Calculated properties

We ran PBEsol+DMFT at 600 K with a fixed double counting, paramagnetic on YFeNi4 [Cmmm] (double counting: fixed, kelvin: 600) and found that its band gap of the paramagnetic state from DMFT is 0.0 eV, its DMFT long-time local moment along one axis in the paramagnetic state, maximum over sites is 2.1 μ_B and its largest DMFT instantaneous on-site magnetic moment (z component) is 2.49 μ_B.

We ran PBEsol+DMFT at 600 K, paramagnetic on KCo2O4 [C2/m] (double counting: following, kelvin: 600) and found that its band gap of the paramagnetic state from DMFT is 0.0 eV, its DMFT quasiparticle mass enhancement m*/mb is 1.7, its DMFT electronic specific heat coefficient per formula unit is 23.5 mJ/(mol K²), its DMFT long-time local moment along one axis in the paramagnetic state, maximum over sites is 0.5 μ_B and its largest DMFT instantaneous on-site magnetic moment (z component) is 1.33 μ_B.

We ran PBEsol+DMFT at 600 K with a fixed double counting, paramagnetic on epsilon-NiIn [P6/mmm] (double counting: fixed, kelvin: 600) and found that its band gap of the paramagnetic state from DMFT is 0.0 eV, its DMFT quasiparticle mass enhancement m*/mb is 1.3, its DMFT electronic specific heat coefficient per formula unit is 2.8 mJ/(mol K²), its DMFT long-time local moment along one axis in the paramagnetic state, maximum over sites is 0.1 μ_B and its largest DMFT instantaneous on-site magnetic moment (z component) is 0.98 μ_B.

When ScTiFe4 [F-43m] (double counting: fixed, kelvin: 600) is calculated with PBEsol+DMFT at 600 K with a fixed double counting, paramagnetic, the band gap of the paramagnetic state from DMFT is 0.0 eV, the DMFT quasiparticle mass enhancement m*/mb is 2.2, the DMFT electronic specific heat coefficient per formula unit is 41.2 mJ/(mol K²), the DMFT long-time local moment along one axis in the paramagnetic state, maximum over sites is 0.9 μ_B and the largest DMFT instantaneous on-site magnetic moment (z component) is 2.03 μ_B.

When Co2SeS3 [Pm] (double counting: fixed, kelvin: 600) is calculated with PBEsol+DMFT at 600 K with a fixed double counting, paramagnetic, the band gap of the paramagnetic state from DMFT is 0.0 eV, the DMFT quasiparticle mass enhancement m*/mb is 2.7, the DMFT electronic specific heat coefficient per formula unit is 45.2 mJ/(mol K²), the DMFT long-time local moment along one axis in the paramagnetic state, maximum over sites is 0.9 μ_B and the largest DMFT instantaneous on-site magnetic moment (z component) is 1.55 μ_B.

We ran PBEsol+DMFT at 600 K with a fixed double counting, paramagnetic on CoPd2Hg [I4/mmm] (double counting: fixed, kelvin: 600) and found that its band gap of the paramagnetic state from DMFT is 0.0 eV, its DMFT long-time local moment along one axis in the paramagnetic state, maximum over sites is 1.9 μ_B and its largest DMFT instantaneous on-site magnetic moment (z component) is 1.97 μ_B.

When BaVO3 [P63/mmc] (double counting: following, kelvin: 600) is calculated with PBEsol+DMFT at 600 K, paramagnetic, the band gap of the paramagnetic state from DMFT is 0.0 eV, the DMFT quasiparticle mass enhancement m*/mb is 1.9, the DMFT electronic specific heat coefficient per formula unit is 13.3 mJ/(mol K²), the DMFT long-time local moment along one axis in the paramagnetic state, maximum over sites is 0.6 μ_B and the largest DMFT instantaneous on-site magnetic moment (z component) is 1.59 μ_B.

We ran PBEsol+DMFT at 600 K with a fixed double counting, paramagnetic on Ti2Bi [I4/mmm] (double counting: fixed, kelvin: 600) and found that its band gap of the paramagnetic state from DMFT is 0.0 eV, its DMFT quasiparticle mass enhancement m*/mb is 1.6, its DMFT electronic specific heat coefficient per formula unit is 15.9 mJ/(mol K²), its DMFT long-time local moment along one axis in the paramagnetic state, maximum over sites is 0.6 μ_B and its largest DMFT instantaneous on-site magnetic moment (z component) is 1.79 μ_B.

We ran PBEsol+DMFT at 600 K with a fixed double counting, paramagnetic on NaCo4S4 [I4/m] (double counting: fixed, kelvin: 600) and found that its band gap of the paramagnetic state from DMFT is 0.0 eV, its DMFT quasiparticle mass enhancement m*/mb is 2.2, its DMFT electronic specific heat coefficient per formula unit is 60.2 mJ/(mol K²), its DMFT long-time local moment along one axis in the paramagnetic state, maximum over sites is 0.8 μ_B and its largest DMFT instantaneous on-site magnetic moment (z component) is 1.71 μ_B.

We ran PBEsol+DMFT at 600 K with a fixed double counting, paramagnetic on MnCoAs [F-43m] (double counting: fixed, kelvin: 600) and found that its band gap of the paramagnetic state from DMFT is 0.0 eV, its DMFT long-time local moment along one axis in the paramagnetic state, maximum over sites is 3.3 μ_B and its largest DMFT instantaneous on-site magnetic moment (z component) is 3.52 μ_B.

We ran PBEsol+DMFT at 600 K with a fixed double counting, paramagnetic on Ca6Ni23 [Fm-3m] (double counting: fixed, kelvin: 600) and found that its band gap of the paramagnetic state from DMFT is 0.0 eV, its DMFT quasiparticle mass enhancement m*/mb is 1.9, its DMFT electronic specific heat coefficient per formula unit is 172.6 mJ/(mol K²), its DMFT long-time local moment along one axis in the paramagnetic state, maximum over sites is 0.3 μ_B and its largest DMFT instantaneous on-site magnetic moment (z component) is 1.03 μ_B.

We ran PBEsol+DMFT at 600 K, paramagnetic on inverse spinel CuFe2O4 [Imma] (double counting: following, kelvin: 600) and found that its band gap of the paramagnetic state from DMFT is 2.7 eV, its DMFT long-time local moment along one axis in the paramagnetic state, maximum over sites is 4.7 μ_B and its largest DMFT instantaneous on-site magnetic moment (z component) is 4.74 μ_B.

When Sr2CuO2Cl2 [I4/mmm] (double counting: fixed, kelvin: 600) is calculated with PBEsol+DMFT at 600 K with a fixed double counting, paramagnetic, the band gap of the paramagnetic state from DMFT is 0.0 eV, the DMFT quasiparticle mass enhancement m*/mb is 2.7, the DMFT electronic specific heat coefficient per formula unit is 6.0 mJ/(mol K²), the DMFT long-time local moment along one axis in the paramagnetic state, maximum over sites is 0.3 μ_B and the largest DMFT instantaneous on-site magnetic moment (z component) is 0.80 μ_B. In experiments on Sr2CuO2Cl2 (I4/mmm), the optical gap is 2.0 eV (roughly, at the peak of the charge-transfer exciton, at an unstated temperature, from the optical absorption spectrum).

We ran PBEsol+DMFT at 600 K with a fixed double counting, paramagnetic on BaCo3O6 [Cmcm] (double counting: fixed, kelvin: 600) and found that its band gap of the paramagnetic state from DMFT is 0.0 eV, its DMFT quasiparticle mass enhancement m*/mb is 1.5, its DMFT electronic specific heat coefficient per formula unit is 33.2 mJ/(mol K²), its DMFT long-time local moment along one axis in the paramagnetic state, maximum over sites is 0.3 μ_B and its largest DMFT instantaneous on-site magnetic moment (z component) is 1.25 μ_B.

We ran PBEsol+DMFT at 600 K, paramagnetic on Li4Ni3ScO8 [R-3m] (double counting: following, kelvin: 600) and found that its band gap of the paramagnetic state from DMFT is 0.0 eV, its DMFT quasiparticle mass enhancement m*/mb is 3.3, its DMFT electronic specific heat coefficient per formula unit is 113.1 mJ/(mol K²), its DMFT long-time local moment along one axis in the paramagnetic state, maximum over sites is 1.0 μ_B and its largest DMFT instantaneous on-site magnetic moment (z component) is 1.40 μ_B.

We ran PBEsol+DMFT at 600 K with a fixed double counting, paramagnetic on Hf2MnOs [Fm-3m] (double counting: fixed, kelvin: 600) and found that its band gap of the paramagnetic state from DMFT is 0.0 eV, its DMFT quasiparticle mass enhancement m*/mb is 1.5, its DMFT electronic specific heat coefficient per formula unit is 13.2 mJ/(mol K²), its DMFT long-time local moment along one axis in the paramagnetic state, maximum over sites is 0.7 μ_B and its largest DMFT instantaneous on-site magnetic moment (z component) is 1.98 μ_B.

We ran PBEsol+DMFT at 600 K with a fixed double counting, paramagnetic on TaFeSi [Pnma] (double counting: fixed, kelvin: 600) and found that its band gap of the paramagnetic state from DMFT is 0.0 eV, its DMFT quasiparticle mass enhancement m*/mb is 2.2, its DMFT electronic specific heat coefficient per formula unit is 21.5 mJ/(mol K²), its DMFT long-time local moment along one axis in the paramagnetic state, maximum over sites is 0.9 μ_B and its largest DMFT instantaneous on-site magnetic moment (z component) is 1.90 μ_B.

We ran PBEsol+DMFT at 600 K, paramagnetic on Ba4CoO5 [P4/nmm] (double counting: following, kelvin: 600) and found that its band gap of the paramagnetic state from DMFT is 1.9 eV, its DMFT long-time local moment along one axis in the paramagnetic state, maximum over sites is 2.9 μ_B and its largest DMFT instantaneous on-site magnetic moment (z component) is 2.90 μ_B.

When YNi2O4 [I41/a] (double counting: following, kelvin: 600) is calculated with PBEsol+DMFT at 600 K, paramagnetic, the band gap of the paramagnetic state from DMFT is 0.0 eV, the DMFT long-time local moment along one axis in the paramagnetic state, maximum over sites is 1.4 μ_B and the largest DMFT instantaneous on-site magnetic moment (z component) is 1.61 μ_B.

When NiPt2Zn [I4/mmm] (double counting: fixed, kelvin: 600) is calculated with PBEsol+DMFT at 600 K with a fixed double counting, paramagnetic, the band gap of the paramagnetic state from DMFT is 0.0 eV, the DMFT quasiparticle mass enhancement m*/mb is 1.8, the DMFT electronic specific heat coefficient per formula unit is 25.8 mJ/(mol K²), the DMFT long-time local moment along one axis in the paramagnetic state, maximum over sites is 0.5 μ_B and the largest DMFT instantaneous on-site magnetic moment (z component) is 1.04 μ_B.

We ran PBEsol+DMFT at 600 K with a fixed double counting, paramagnetic on Ni5ZnP [P4/mmm] (double counting: fixed, kelvin: 600) and found that its band gap of the paramagnetic state from DMFT is 0.0 eV, its DMFT quasiparticle mass enhancement m*/mb is 1.4, its DMFT electronic specific heat coefficient per formula unit is 14.2 mJ/(mol K²), its DMFT long-time local moment along one axis in the paramagnetic state, maximum over sites is 0.2 μ_B and its largest DMFT instantaneous on-site magnetic moment (z component) is 0.97 μ_B.

We ran PBEsol+DMFT at 600 K with J = 0.1 eV, paramagnetic on Na3CrO4 [I-42m] (j: 0.1, double counting: following, kelvin: 600) and found that its band gap of the paramagnetic state from DMFT is 0.0 eV, its DMFT long-time local moment along one axis in the paramagnetic state, maximum over sites is 0.7 μ_B and its largest DMFT instantaneous on-site magnetic moment (z component) is 1.60 μ_B.

We ran PBEsol+DMFT at 600 K, paramagnetic on CaYCo2O6 [Imm2] (double counting: following, kelvin: 600) and found that its band gap of the paramagnetic state from DMFT is 0.0 eV, its DMFT quasiparticle mass enhancement m*/mb is 2.2, its DMFT electronic specific heat coefficient per formula unit is 69.4 mJ/(mol K²), its DMFT long-time local moment along one axis in the paramagnetic state, maximum over sites is 0.8 μ_B and its largest DMFT instantaneous on-site magnetic moment (z component) is 1.50 μ_B.

When Fe7GaN2 [Fm-3m] is calculated with PBEsol+DMFT at 600 K with a fixed double counting, paramagnetic, the band gap of the paramagnetic state from DMFT is 0.0 eV, the largest DMFT instantaneous on-site magnetic moment (z component) is 2.90 μ_B and the DMFT long-time local moment along one axis in the paramagnetic state, maximum over sites is 2.7 μ_B.